Computed values

When ZrVC (space group I-42d) is calculated with PET-MAD-S 1.6 (machine-learned potential), the energy of formation is -0.48 eV per atom.
When cubic AlMoNiRu (space group F-43m) is calculated with PET-OMat-S (machine-learned potential), the energy of formation is -0.21 eV per atom.
When orthorhombic PtSi (space group Pnma) is calculated with PET-OMAD-S (machine-learned potential), the energy of formation is -0.74 eV per atom. As measured, it has a formation enthalpy of -120 kJ/mol (298.15 K).
We ran optPBE-vdW on orthorhombic Au2InY2 (space group Cmmm) and found that its energy of formation is -0.79 eV per atom.
We ran AM05 on tetragonal AgHfPt2 (space group I4/mmm) and found that its energy of formation is -0.79 eV per atom.
When orthorhombic SSc3 (space group Cmcm) is calculated with DFT (PBEsol), the energy of formation is -0.97 eV per atom.
When rhombohedral Fr4Sb2Zn (space group R-3m) is calculated with DFT (PBEsol), the energy of formation is -0.37 eV per atom.
We ran r2SCAN meta-GGA on trigonal BaIn4O8Sr (space group P-31m) and found that its energy of formation is -2.02 eV per atom.
When cubic AlMoNiTi (space group F-43m) is calculated with r2SCAN meta-GGA, the energy of formation is -0.23 eV per atom.
We ran PET-OMAD-S+D3(BJ) (machine-learned potential) on trigonal AsInSeSn (space group P3m1) and found that its energy of formation is -0.22 eV per atom.
When rhombohedral Ge3SiV4 (space group R3) is calculated with HSE06 hybrid DFT, the energy of formation is -0.36 eV per atom.
We ran DFT (PBEsol) on rhombohedral As4Te3 (space group R-3m) and found that its energy of formation is 0.01 eV per atom.
We ran DFT (PBEsol) on hexagonal Rh3Sn (space group P63/mmc) and found that its energy of formation is -0.27 eV per atom.
We ran RPA@r2SCAN on In2S3 (space group R-3m) and found that its energy of formation is -0.79 eV per atom. In the lab, In2S3 (I41/amd) shows a formation enthalpy of -360 kJ/mol (298 K, thermochemical tables).
When cubic AlCoMnRu (space group F-43m) is calculated with DFT (PBEsol), the energy of formation is -0.30 eV per atom.
When TiMoRu3Co3 (space group P4mm) is calculated with PET-OMat-S (machine-learned potential), the energy of formation is -0.12 eV per atom.